NbOsSb in F-43m
functional: HSE
remark: without LO-TO splitting
highest zone-center phonon frequency: 205 cm-1

orthorhombic RuLaSr in Cmcm
functional: GGA-PBEsol
elastic Debye temperature: 154.7 K

monoclinic La₂SeSAt₂ in Cm
functional: SCAN+rVV10
volume: 37 Å³/atom

orthorhombic Zn₂CdCaS₄ in Amm2, +1.5% uniaxial strain parallel to [100]
functional: r²SCAN
lowest optical phonon at the zone centre (negative if imaginary): 50.72 cm⁻¹
mean electronic relative permittivity: 5.011
long-wavelength refractive index (mean over directions): 2.239

tetragonal In₄CuNi in P4/mmm
functional: PET-OMat-S (machine-learned potential)
lowest optical phonon at the zone centre (negative if imaginary): 67.24 cm⁻¹

BiSbO4 in I41/a
functional: GGA-PBEsol
hole mass (harmonic mean over directions): 1.477 m_e

trigonal Al₃P₂Sb in P3m1, -0.8% uniaxial strain parallel to [11-20]
functional: PET-OMAD-S+D3(BJ) (machine-learned potential)
volume: 22 Å³/atom

monoclinic Pt₅Pd₃B₄ in Cm
functional: LDA
density of states within about 0.4 eV of the Fermi level: 0.272 states/eV per atom

BaSiN2 in I-42d
functional: AFQMC
cohesive energy: 5.331 eV/atom

monoclinic bismuth sulfide bromide in P2₁/m, under biaxial strain of -1.6% in the (100) plane
functional: LDA
theoretical smallest direct gap: 1.725 eV
measured: BiSBr (Pnma): smallest direct gap 2.25 eV (nanostructure, optical absorption)

Mg3RhAg2 in P4/mmm
functional: r²SCAN
remark: without LO-TO splitting
highest zone-center phonon frequency: 312 cm-1

cubic CsCdCl3 in Pm-3m, +4.5% biaxial strain in the (001) plane
functional: r²SCAN
volume: 31 Å³/atom
measured: unstrained CsCdCl3 (Pm-3m): volume 28.12 Å³/atom (diffraction)

rhombohedral CoI₃ in R-3, external pressure of 4.5 GPa
functional: r2SCAN+rVV10
volume: 27 Å³/atom

monoclinic AgSbTe in C2/c
functional: r²SCAN
density: 6.697 g/cm³
mean distance to the nearest neighbour: 2.774 Å
β of the conventional cell: 103.1 °

cubic PbCa₃F₈ in Pm-3m
functional: GGA-PBEsol
hole mass (harmonic mean over directions): 2.220 m_e
shear modulus (Hill average): 35.18 GPa
Young's modulus (Hill average): 92.61 GPa
highest zone-centre vibration of the computed cell: 389.1 cm⁻¹
energy of mixing from CaF2 and PbF2 in the Fm-3m structure: 16.72 meV/atom
Poisson's ratio (Hill average): 0.316

tetragonal PbTaTi₂ in P4/mmm
functional: HSE
remark: doubtful: it includes the strain energy of another functional's geometry
formation energy: -0.1 eV/atom

rutile magnesium difluoride
functional: r²SCAN
static dielectric constant: 5
measured: static permittivity 5.1 (ceramic, hot-pressed)

tetragonal tungsten(VI) oxytetrachloride in I4, (001)-plane biaxial strain: +1%, cell clamped out of plane
functional: HSE
theoretical smallest direct gap: 2.669 eV

orthorhombic AlCo₃W₂ in Cmmm, under biaxial strain of -1.2% in the (001) plane
functional: PET-OMat-S (machine-learned potential)
energy relative to the unstrained cell: 4.186 meV/atom
mean in-plane stress, positive in tension: -4.364 GPa

orthorhombic Cs₂GeP₂ in Ibam
functional: GGA-PBEsol
transverse speed of sound in a polycrystal: 1.448 km/s
elastic Debye temperature: 150.1 K

orthorhombic zinc orthogermanate in Imma
functional: SevenNet-l3i5+D3(BJ) (machine-learned potential)
lowest optical phonon at the zone centre (negative if imaginary): 83.63 cm⁻¹

cubic AlNi₄Lu in F-43m
functional: GGA-PBEsol
remark: without LO-TO splitting
highest zone-center phonon frequency: 360 cm-1

orthorhombic Zn₂MgSSe₂ in Cmc2₁
functional: SCAN
hole mass (harmonic mean over directions): 0.458 m_e

monoclinic AlGa₂Y₂BAs₆ in C2
functional: r²SCAN
mean electron effective mass: 0.25 m_e